DFT results

Q: What does GGA-PBEsol give for SnGeSb2Se2Te3 [Cm]?
A: The volume is 29 Å³/atom.

Task: estimate the GGA-PBE result for a (10-10) slab of NiAs-type RhBi [P63/mmc] (film thickness 7.2 Å).
Answer: work function 4.2 eV

Task: estimate the DFT-LDA result for Cd3ZnSe4 [P3m1].
Answer: theoretical band gap 0.4 eV

Q: What does PBE+D3(BJ) give for a sheet of HfTiSe2Te2 [P2/m] (2 layers)?
A: The work function is 5.0 eV.

Task: estimate the GGA-PBEsol result for a (101) slab of TlSe-type InTlTe2 (film thickness 10.8 Å) (remark: doubtful: the cells may differ in a second way, such as a distortion that only some of them made, so their differences needn't come from the stated change).
Answer: surface energy -0.2 J/m2

Q: What does vdW-DF2 give for SrAg2Sn2 [I4/mmm]?
A: The volume is 30 Å³/atom.
When it is measured, the volume is 25.58 Å³/atom (diffraction).

Q: What does SevenNet-l3i5 (machine-learned potential) give for the (100) surface of Ni3Cu [I4/mmm] (5.3 Å film)?
A: The surface energy is 1.8 J/m2.

Q: What does PBE+D3 give for CsGaS2-mC16 [C2/c] (remark: doubtful: it includes the strain energy of another functional's geometry)?
A: The formation energy is -1.2 eV/atom.

Q: What does GGA-PBEsol give for Hf2ZrTaO8 [Amm2]?
A: The lattice constant a is 3.565 Å, the lattice constant b is 7.136 Å and the lattice constant c is 10.21 Å.

Q: What does GGA-PBE give for indium at the silicon position (In_{Si}) (site 1 of 2) in HfZrSi2O8 [I-4] (1 of 4 replaced)?
A: The substitution energy is 6.1 eV.

Q: What does GGA-PBE give for a (11-20) slab of WTiN2 [P-3m1] (film thickness 8.6 Å)?
A: The surface energy is 2.5 J/m2.

Q: What does PET-MAD-S 1.6 (machine-learned potential) give for In2AlGaS6 [R3]?
A: The volume is 20 Å³/atom.

Q: What does GGA-PBEsol give for bismuth at the silicon position (Bi_{Si}) in willemite-II trisilicon tetranitride [I-43d] (1 of 12 replaced)?
A: The substitution energy is 6.9 eV.

Q: What does WC give for Bi substituting for Sn (site 1 of 2) in Sn2Si4CGe5 [P1] (1 in 4) (remark: doubtful: it includes the strain energy of another functional's geometry)?
A: The substitution energy is 0.9 eV.

Task: estimate the r2SCAN+D3(BJ) result for W2MoS5Se [Cm].
Answer: formation energy -1.0 eV/atom

Q: What does EAM (force field) give for FeCoNi [Imm2]?
A: The shear modulus (Hill average) is 53.81 GPa and the Young's modulus (Hill average) is 144.7 GPa.
Measurements on FeCoNi (alloy, Fm-3m) find a shear modulus of 65 GPa (isotropic average from single-crystal sound velocities). Measurements on FeCoNi (fcc, Fm-3m) find a Young's modulus of 162.3 GPa (tensile test).

Task: estimate the PBE0@PBE result for indium at the gallium position (In_{Ga}) in GaAl3As4 [Pm] (1 of 4 replaced).
Answer: theoretical widest gap near the Fermi level 2.405 eV and theoretical gap between filled and empty levels 2.405 eV
Experiment gives undoped Ga0.25Al0.75As (alloy, F-43m) a band gap of 2.0 eV (300 K, indirect, Schottky barrier photoresponse).

Q: What does SCAN give for SnGe2SiO8 [Pmmn] (remark: doubtful: it includes the strain energy of another functional's geometry)?
A: The formation energy is -2.1 eV/atom.

Q: What does PBE0@PBE give for Sr2HfZrO6 [I4/m]?
A: The theoretical band gap is 6.5 eV.

Task: estimate the GGA-PBEsol result for tin monocarbide [P63mc].
Answer: theoretical widest gap near the Fermi level 0.821 eV and theoretical gap between filled and empty levels 0.821 eV

Task: estimate the GGA-PBE result for Pt3ZnO6 [Cmmm].
Answer: formation energy -0.7 eV/atom

Q: What does DFT-LDA give for a neutral arsenic vacancy (V_{As}) in In2AlP2As [P-3m1] (24-atom supercell)?
A: The density of states within about 0.4 eV of the Fermi level is 0.319 states/eV per atom.

Task: estimate the DFT-LDA result for Sr substituting for Rb in cubic RbCdF3 [Pm-3m] (1 in 8).
Answer: theoretical widest gap near the Fermi level 2.741 eV and theoretical gap between filled and empty levels 0.000 eV

Task: estimate the GGA-PBE result for LaSO [Cmce].
Answer: volume 20 Å³/atom
When it is measured, the volume is 19.43 Å³/atom (diffraction).

Q: What does revPBE give for PtAl [P4/mmm]?
A: The density of states within about 0.2 eV of the Fermi level is 0.332 states/eV per atom and the mean Fermi velocity is 9.249 10⁵ m/s.

Task: estimate the AM05 result for nitrogen at the sulfur position (N_{S}) (site 3 of 3) in Cd4S3Se [P3m1] (1 of 12 replaced) (remark: doubtful: it includes the strain energy of another functional's geometry).
Answer: substitution energy 3.4 eV

Task: estimate the DFT-LDA result for a (10-10) slab of VMoAs2 [P-3m1] (film thickness 11.4 Å) (remark: doubtful: it includes the strain energy of another functional's geometry).
Answer: surface energy 1.7 J/m2

Q: What does GGA-PBE give for In substituting for Si in a sheet of SiS2 (1 in 8) (remark: doubtful)?
A: The work function is 6.5 eV.

Q: What does Stillinger-Weber (force field) give for Cd3HgTe4 [P-43m]?
A: The shear modulus (Hill average) is 18.47 GPa, the Young's modulus (Hill average) is 48.40 GPa, the energy of mixing from HgTe and CdTe in the F-43m structure is 0.017 meV/atom, the Poisson's ratio (Hill average) is 0.310, the longitudinal speed of sound in a polycrystal is 3.235 km/s and the transverse speed of sound in a polycrystal is 1.697 km/s.

Task: estimate the GGA-PBEsol result for a slab model of the (100) surface of TiNiSi2 (slab thickness of about 8 Å, indexed in the ordered cell, Ti atoms nearest the surface replaced with Ta).
Answer: mean distance to the nearest neighbour 2.384 Å, height between the outermost atoms 6.109 Å and distance from a replaced site to the nearest atom of the rest of the film 2.478 Å

Task: estimate the HSE06+D3(BJ) result for a nanosheet of CdI2-type magnesium diiodide (number of layers: 1).
Answer: ionization energy 7.0 eV

Q: What does GGA-PBEsol give for orthorhombic calcium difluoride?
A: The volume is 12 Å³/atom.
Experimentally, CaF2 (Fm-3m) has a volume of 13.59 Å³/atom (298 K, diffraction).